First-principles data

Compound, Theory, Volume [Å³ per atom], experiment
hcp Al, DFT (LDA), 15.8, Al (Fm-3m): volume = 16.60 Å³/atom (diffraction)